Within GGA-PBE, trigonal PbCdTe₂ (P3m1, trigonal) is found to have a calculated E_g^dir of 1.273 eV.

As measured, Ba2BiTaO6 (R-3) has a band gap of 3.2 eV (film, 40 nm, optical absorption). rhombohedral Ba₂BiTaO₆ (R3̄, rhombohedral) was studied in HSE06@PBE, where its calculated bandgap energy equals 3.68 eV.

Na3AsSe4 (I-43m) was studied in HSE06+D3(BJ), where its calculated bandgap energy equals 1.35 eV.

Within r²SCAN, rhombohedral TiNbNi₄Al₂ (R3̄m, rhombohedral) (using the TiNbRu₄Al₂ cell parameters) is found to have a calculated bandgap energy of 0.00 eV.

orthorhombic BaSrRu₂O₆ (Pmma, orthorhombic) (Pmma ordering, 33% unlike pairs) was studied in r²SCAN (remark: doubtful: it includes the strain energy of another functional's geometry), where its relative energy E_rel (reference: Imm2 ordering) equals -5.630 meV atom⁻¹.

manganese titanate-I (-3% (0001) biaxial strain) was studied in GGA-PBEsol (remark: doubtful), where its calculated bandgap energy equals 0.96 eV.

Within GFN1-xTB (tight binding), SnGeSi6 (P-42m) (remark: without LO-TO splitting) is found to have a highest-frequency Γ mode without LO–TO splitting of 445 cm⁻¹.

rhombohedral GaAl₂B₂N₅ (R3m, rhombohedral) was studied in optB88-vdW (remark: doubtful: it includes the strain energy of another functional's geometry), where its formation energy per atom equals -1.04 eV/atom.

Within GGA-PBEsol, a nanosheet of LaScGeI₂ (remark: doubtful) is found to have a CBM depth below vacuum of 4.53 eV.

Within PET-OMat-S (machine-learned potential), orthorhombic MnFePd₃Ni₃ (Amm2, orthorhombic) (-1.5% (001) biaxial strain) is found to have a total energy per atom referenced to zero strain of 3.871 meV atom⁻¹ and an average of the two in-plane principal stresses (tension taken as positive) of -3.275 GPa.

Within GGA-PBEsol, tetragonal lead bromide (P4₂/mnm, tetragonal) (-0.5% (001) biaxial strain) is found to have a harmonic mean of the directional hole effective masses of 1.062 m_e, a total energy per atom referenced to zero strain of 0.243 meV atom⁻¹ and an average of the two in-plane principal stresses (tension taken as positive) of -0.152 GPa.

C15 HfZn2 (Fd-3m) was studied in vdW-DF-C09, where its G_VRH equals 75.96 GPa, its polycrystalline Young's modulus (Hill) equals 191.0 GPa, its elastic constant C11 equals 231.8 GPa, its elastic constant C12 equals 80.73 GPa, its elastic constant C44 equals 76.22 GPa and its ν_VRH equals 0.257.